Calculated properties

| compound | symmetry | system | theory | remark | result | lab value |
|---|---|---|---|---|---|---|
| Ag2 Al1 Cu1 | Pmmm | - | PBEsol | without LO-TO splitting | highest Γ-point phonon frequency 245 cm^-1 | - |
| Fe1 Ni2 Se4 | C2/m | - | SevenNet-0 (machine-learned potential) | - | cell volume per atom 17 Å^3/atom | - |
| Ga1 In1 Se3 | Cc | - | PBEsol | - | Voigt–Reuss–Hill shear modulus 16.36 GPa; E_VRH 40.82 GPa; max. Γ phonon freq. (computed cell) 272.4 cm^-1; Voigt-Reuss-Hill Poisson ratio ν_VRH 0.247; polycrystalline longitudinal sound velocity 3.045 km/s; S-wave velocity of the polycrystalline material 1.764 km/s | - |
| As5 B1 Ga4 | I4̄m2 | under uniaxial strain of +2% in the [100] direction | GFN1-xTB (tight binding) | - | wavenumber of the lowest-lying optical phonon at the Brillouin zone centre (negative if imaginary) 43.77 cm^-1 | - |
| Al1 Ir1 W6 | Pm3̄ | - | PBEsol | - | ΔEf -0.1 eV atom⁻¹ | - |
| Ti | P6/mmm | - | PET-MAD-S 1.6 (machine-learned potential) | - | cell volume per atom 17 Å^3/atom | Ti (P63/mmc): volume 17.64 Å³/atom (diffraction) |
| ordered Cu₃Al₀.₅Ga₀.₅ | P6̄m2 | - | PET-MAD-S 1.6 (machine-learned potential) | without LO-TO splitting | highest Γ-point phonon frequency 306 cm^-1 | - |
| Cl3 Ge1 H4 N1 | R3 | under 2 GPa | r2SCAN+D3(BJ) | - | cell volume per atom 15 Å^3/atom | - |
| BaIr2Cd | R-3m | - | HSE06 | doubtful | average electron speed at the Fermi level 6.823 10⁵ m/s | - |
| Ga1 In1 Se4 Sr1 | I222 | - | MACE-MPA-0 (machine-learned potential) | - | bulk modulus 28 GPa | - |
| Fe2CoGe | F-43m | - | HSE06 | doubtful: the run may have ended in a false, metastable or unconverged electronic or spin state | wavenumber of the lowest-lying optical phonon at the Brillouin zone centre (negative if imaginary) -303.4 cm^-1 | - |
| C1 N3 Zr4 | Pm | - | MACE-MPA-0 (machine-learned potential) | - | cell volume per atom 14 Å^3/atom | - |
| K1 Na1 Te1 | P6̄2m | - | r2SCAN | - | hole effective mass mh* harmonically averaged over directions 0.952 m_0 | - |
| 1T-silicon ditelluride | - | under uniaxial strain of -1% in the [112̄0] direction | LDA | - | N(E) within ~0.2 eV of EF 0.471 states/eV per atom; average electron speed at the Fermi level 5.321 10⁵ m/s | - |
| beryllium | P6₃/mmc | - | r2SCAN | - | basal-plane ρe-ph at 300 K 3.059 μΩ-cm; ρph(300 K) along c 4.008 μΩ-cm; e-ph coupling constant 0.177; electronic MFP λe (T = 300 K) 63.11 nm | resistivity 3.21 μΩ cm (in the basal plane, 293 K, critical evaluation of published data), resistivity 3.57 μΩ cm (along c, 298 K), electron–phonon coupling constant 0.24 (crystalline state) |
| Ni5 P1 Te2 | I4/mmm | with the lattice vectors of Ni₅AsTe₂ | LDA | - | N(E) within ~0.2 eV of EF 0.737 states/eV per atom | - |